When VNb2CN2 [P-3m1] is calculated with MACE-MPA-0 (machine-learned potential), the volume is 10.3 Å³ per atom.
We ran SevenNet-l3i5 (machine-learned potential) on trigonal BaMg2Bi2 [P-3m1, trigonal] and found that its volume is 35.2 Å³ per atom. When BaMg2Bi2 (P-3m1) is measured, the volume is 33.63 Å³/atom (diffraction).
When trigonal Sc2InGaN4 [P3m1, trigonal] (P3m1 order with 40% unlike pairs) is calculated with PET-OMat-S (machine-learned potential), the volume is 14.3 Å³ per atom.
When Mn3SnC [R-3m] is calculated with MACE-MPA-0 (machine-learned potential) (remark: doubtful), the volume is 12.4 Å³ per atom.
We ran PBEsol on PbHgSSe [R3m] and found that its volume is 24.2 Å³ per atom.
When orthorhombic HfTiZr2Se8 [C222, orthorhombic] is calculated with PBE, the volume is 26.2 Å³ per atom.
When tetragonal MnNb2O6 [P4_2/mnm, tetragonal] (+1.6% uniaxial strain along [110]) is calculated with CHGNet 0.3.0 (machine-learned potential), the volume is 12.4 Å³ per atom. Measurements on unstrained MnNb2O6 (Pbcn) find a volume of 11.73 Å³/atom (diffraction).
When SiNb2N3 [P-3m1] is calculated with SevenNet-l3i5 (machine-learned potential), the volume is 9.8 Å³ per atom.
We ran rigid-ion Morse (force field) on MgZnO2 [Pmmn] (+2.4% uniaxial strain along [001]) and found that its volume is 9.4 Å³ per atom.
We ran PBEsol on Ti4AlN3 MAX phase and found that its volume is 11.1 Å³ per atom. As measured, it has a volume of 11.33 Å³/atom (diffraction).
When tetragonal HfNbC2 [P4/mmm, tetragonal] is calculated with PBE, the volume is 11.9 Å³ per atom.
When AgNiZr2F11 [C2/m] is calculated with PBE+U, the volume is 15.1 Å³ per atom.
When cubic AgZn2Sn [F-43m, cubic] is calculated with RPBE, the volume is 20.2 Å³ per atom.
We ran r²SCAN on Pt and found that its volume is 15.3 Å³ per atom. In experiments on it, the volume is 15.08 Å³/atom (diffraction).
When monoclinic Sb4As3I3 [C2/m, monoclinic] (-1% biaxial strain in the (001) plane) is calculated with PBE+D3(BJ), the volume is 29.4 Å³ per atom.
When 15R-ZnS (started as R3m (form 2)) is calculated with r²SCAN, the volume is 19.6 Å³ per atom. In experiments on it, the volume is 19.85 Å³/atom (15-layer polytype, diffraction).